Computed values

When a (10-10) film of Ta2Co3Sn (about 13 Å thick (on the ordered crystal's own axes), with Fe for the outermost Co) is calculated with r²SCAN, the magnetic moment is 1.07 μB/atom.
We ran GGA-PBEsol on Au1 Hf1 Pt1 Zr1 in P4mm and found that its elastic constant C33 is 232.4 GPa, its elastic constant C44 is 83.93 GPa, its energy of mixing from HfZrAu2 and HfZrPt2 in the P4mm structure is 4.782 meV/atom, its Poisson's ratio (Hill average) is 0.317, its longitudinal speed of sound in a polycrystal is 4.081 km/s and its transverse speed of sound in a polycrystal is 2.114 km/s.
We ran LDA on Cl2 Hf1 O6 P2 in P-3m1 and found that its hole mass (harmonic mean over directions) is 3.416 m_e.
We ran r²SCAN on a neutral lanthanum-on-cobalt antisite defect in Co1 La1 Sb2 in P4/nmm (32-atom cell) and found that its density of states within about 0.4 eV of the Fermi level is 0.529 states/eV per atom, its spin polarisation near the Fermi level is -23.43 % and its largest spin moment on one atom is 1.556 μB.
When Au substituting for As in Cu3AsS4 in P-43m (1 in 4) is calculated with GGA-PBEsol, the density of states within about 0.4 eV of the Fermi level is 0.508 states/eV per atom.
When Ba4 Bi4 Ga3 In1 in P3m1 is calculated with PET-MAD-S 1.6 (machine-learned potential), the volume is 34.9 Å³/atom.
We ran r²SCAN on the (101) surface of CdCoOS in P4/nmm (10.2 Å film) and found that its electron affinity is 4.34 eV.
When sulfur-site antimony (next to 1 Mg and 3 Zn) in Mg1 S3 Zn2 in Pmn21 (1 in 12) is calculated with DD-r2SCANH, the calculated widest gap near the Fermi level is 1.890 eV and the calculated gap between filled and empty levels is 0.000 eV.
When In6 La1 Rh4(100) in I-42m (10.3 Å film) is calculated with BEEF-vdW, the density of states within about 0.2 eV of the Fermi level is 0.717 states/eV per atom.
We ran HSE06 on L12 NbIr3 and found that its density of states within about 0.4 eV of the Fermi level is 0.258 states/eV per atom.
We ran HSE06 on Cu2 Sc2 Zn3 in C2/m and found that its calculated band gap is 0.00 eV.
We ran HSE06 on a neutral tellurium-site vacancy (site 2 of 2) in As1 Te2 Tl1 in R3m (28-atom cell, from the pure elements) (remark: doubtful: it includes the strain energy of another functional's geometry) and found that its formation energy is 1.78 eV.
We ran MEAM (force field) on Co1 Fe1 Ni1 in Pnma and found that its lowest optical phonon at the zone centre (negative if imaginary) is 116.6 cm⁻¹.
We ran HSE06 on Y4RuCu2Zn in R-3m and found that its density of states within about 0.2 eV of the Fermi level is 0.548 states/eV per atom.
When zinc-site iron in Cd1 Mg1 Se3 Zn1 in Imm2 (1 in 5) is calculated with r²SCAN, the net spin moment of the cell is 4 μB and the largest spin moment on one atom is 3.473 μB.
We ran GGA-PBEsol on Al3 Ga1 In1 Pt1 in I212121 and found that its density of states within about 0.4 eV of the Fermi level is 0.283 states/eV per atom, its highest zone-centre vibration of the computed cell is 330.1 cm⁻¹ and its energy of mixing from PtAl4Ga and PtIn4Ga in the P4/mmm structure is 34.16 meV/atom.
When magnesium-site gallium in Cu1 Mg1 P1 in P63/mmc (12.5% Ga) is calculated with r²SCAN, the density of states within about 0.4 eV of the Fermi level is 0.154 states/eV per atom.
We ran GGA-PBEsol on a neutral rhodium-site vacancy (site 2 of 3) in Ag1 As3 La2 Rh4 in P-4m2 (30-atom cell) (remark: doubtful: it relaxed to a cell whose proportions differ from the given one's by over 8%) and found that its density of states within about 0.4 eV of the Fermi level is 0.575 states/eV per atom.
We ran r2SCAN+D4 on Lu2 O2 S1 in P-3m1 and found that its calculated widest gap near the Fermi level is 3.489 eV and its calculated gap between filled and empty levels is 3.489 eV. Experiment gives it a band gap of 4.48 eV (powder, diffuse reflectance).
We ran GGA-PBEsol on Ba3 In8 Pt4 Sr1 in Cm and found that its formation energy is -0.67 eV/atom.
We ran GGA-PBEsol on Ga1 In4 P5(100) in I-4m2 (4.1 Å film) and found that its surface energy is 0.59 J/m2.
When a neutral gallium-on-platinum antisite defect in Ga6 Pt1 Sr1 in P4/mmm (32-atom cell) is calculated with HSE06 (remark: doubtful), the density of states within about 0.4 eV of the Fermi level is 0.217 states/eV per atom.
We ran rVV10 on silicon-site gallium in S2 Si1 in P21/c (1 in 12) and found that its net spin moment of the cell is 0.905 μB and its largest spin moment on one atom is 0.100 μB.
We ran HSE06 on Ir1 Nb1(100) in Pmma (6.8 Å film) and found that its work function is 4.54 eV.
When In substituting for Zn in Ta4ZnC2P in P-6m2 (1 in 4) is calculated with r2SCAN+rVV10, the density of states within about 0.4 eV of the Fermi level is 0.318 states/eV per atom.
When RuPt3 in P4/mmm is calculated with PBEsol+DMFT, the largest lasting moment of a d shell in the paramagnet is 0.282 μB, the largest instantaneous moment of a d shell is 1.595 μB and the mass enhancement of the quasiparticles is 1.121.
We ran r²SCAN on Au1 Ge1 La2 in Fm-3m and found that its volume is 26.9 Å³/atom.
We ran TM on a neutral interstitial helium atom in Au1 Na1 Se2 in P21/c (32-atom cell, from the pure elements) (remark: doubtful: it includes the strain energy of another functional's geometry) and found that its formation energy is 0.62 eV.
We ran GGA-PBEsol on Ag1 Mg3 Sr4 in P4/mmm and found that its bulk modulus is 24 GPa.
When Ag substituting for Sr in SrSnO3 in R-3c (12.5% Ag) is calculated with GGA-PBEsol (remark: doubtful: the moment doesn't fit the electron count, so bands are partly filled on this k-mesh), the net spin moment of the cell is 0.882 μB and the largest spin moment on one atom is 0.221 μB.
We ran HISS on Sr5N2S2 in C2/m and found that its calculated smallest direct gap is 2.178 eV.
We ran r2SCAN+rVV10 on Ge1 Pd2 Se6 Si1 in Cm and found that its electron effective mass is 0.36 m_e.